DFT results

Q: What does revPBE+D3 give for KYbW2O8 in C2/c?
A: The net magnetic moment μ is 0.08 μB per atom.

Task: estimate the PBEsol result for cubic Fe3O4.
Answer: net magnetic moment μ 0.57 μB per atom
Measurements on Fe3O4 (Fd-3m) find a saturation moment per atom of 0.586 μB (approximate).

Task: estimate the HSE06 result for B2 ScIr in Pm-3m.
Answer: net magnetic moment μ 0.00 μB per atom

Task: estimate the SCAN result for β-Ti3Au.
Answer: net magnetic moment μ 0.00 μB per atom

Q: What does optB88-vdW give for scacchite (MnCl2) in R-3m, rhombohedral (remark: in its own antiferromagnetic order)?
A: The net magnetic moment μ is 0.00 μB per atom.

Task: estimate the LAK result for CsCl-type TiNi (remark: in its own antiferromagnetic order).
Answer: net magnetic moment μ 0.00 μB per atom

Q: What does revPBE+D3 give for hexagonal Eu9MgB20O41S2 in P6_3/m, hexagonal?
A: The net magnetic moment μ is 0.78 μB per atom.

Q: What does HSE06 give for cubic Gd2O3 in Ia-3, cubic?
A: The net magnetic moment μ is 0.00 μB per atom.

Q: What does HSE06+D3 give for CuHg(SeO3)2 in P21/c (remark: in its own antiferromagnetic order)?
A: The net magnetic moment μ is 0.00 μB per atom.

Q: What does rev-vdW-DF2 give for orthorhombic VAu2 in Cmcm, orthorhombic (remark: in its own antiferromagnetic order)?
A: The net magnetic moment μ is 0.00 μB per atom.

Task: estimate the B3LYP result for TiMn2 in P63/mmc (remark: in its own antiferromagnetic order).
Answer: net magnetic moment μ 0.00 μB per atom

Task: estimate the rev-vdW-DF2 result for Ni in Fm-3m.
Answer: net magnetic moment μ 0.60 μB per atom
Experiment gives Ni (Fm-3m) a saturation moment per atom of 0.6 μB (fcc).

Q: What does OFR2 give for L12-ordered CoPt3?
A: The net magnetic moment μ is 0.69 μB per atom.
In the lab, it shows a saturation moment per atom of 0.7 μB.

Task: estimate the vdW-DF3-opt2 result for hexagonal Mn3Sn in P6_3/mmc, hexagonal (remark: in its own antiferromagnetic order).
Answer: net magnetic moment μ 0.00 μB per atom

Q: What does r2SCANh give for hexagonal Y5Sn3 in P6_3/mcm, hexagonal?
A: The net magnetic moment μ is 0.00 μB per atom.

Q: What does optB86b-vdW give for α-Tb (remark: 4f moments left out)?
A: The net magnetic moment μ is 0.00 μB per atom.
In the lab, Tb (P63/mmc) shows a saturation moment per atom of 9.33 μB.